First-principles data

Crystal, Space group, System, Method, Remark, Net magnetic moment [μB/atom], experiment
orthorhombic Mn2CoPtNi4, #25, -, GGA-PBEsol, -, 1.1, -
orthorhombic VTa2NbSe8, #47, -, GGA-PBEsol, -, 0.1, -
VO2(R), -, alternating spin-up and spin-down (101) planes, LDA+U, -, 0.0, -
rhombohedral WNb2Mo3Co7, #160, -, GGA-PBE, -, 0.2, -
A-type Eu2O3, -, -, HSE, -, 2.4, -
monoclinic BaMnAsCl, #8, -, rev-vdW-DF2, -, 0.0, -
tetragonal HfVO4, #123, at 12 GPa, revPBE, -, 0.2, -
rhombohedral Fe2CoNi2, #166, -, GGA-PBE, -, 1.6, -
Co2CrFe3O8, R-3m, +0.75% biaxial strain in the (0001) plane, GGA-PBE, -, 0.6, "unstrained CoFe1.5Cr0.5O4 (alloy, Fd-3m): saturation moment per atom = 0.416 μB (5 K, SQUID hysteresis loop to 5 T)"
tetragonal CoAg3Cu2, #99, at 4.5 GPa, LDA, -, 0.2, -
rock salt VN, #225, using the TiN cell parameters, LDA, -, 0.0, -
orthorhombic Ta2Cr3CN4, #38, -, GGA-PBEsol, -, 0.0, -
orthorhombic YNiSn2O7, #67, -, r²SCAN, -, 0.1, -
rhombohedral BiRuO3, #160, -, rSCAN, -, 0.2, -
triclinic CuH4VO4, #2, -, LDA+U, -, 0.2, -
monoclinic Pb4MnS2Te3, #12, (001)-plane biaxial strain: +1%, GGA-PBEsol, -, 0.5, -
hexagonal FePtNi2, #187, "uniaxially strained by +2.4% along [1-100], zero transverse strain", GGA-PBE, -, 1.1, -
monoclinic AuCr2RuO4, #12, -, AM05, not the ground state, 0.8, -
tetragonal Fe2Pt3Pd3, #99, (001)-plane biaxial strain: -0.75%, GGA-PBE, -, 1.1, -
cubic Fe2CoGa, #225, -, GGA-PBE, -, 1.4, saturation moment per atom = 1.27 μB (L2_1)
orthorhombic LaMnSn2, #63, -, GGA-PBE, -, 0.8, -
LaBiFe2O6, R32, spins ferromagnetic, WC, -, 0.6, -
Nd2NiO4, I4/mmm, -1% biaxial strain in the (110) plane, LAK, -, 0.9, -
YV3Fe4O12, C2/m, -, PBE+U, -, 0.1, -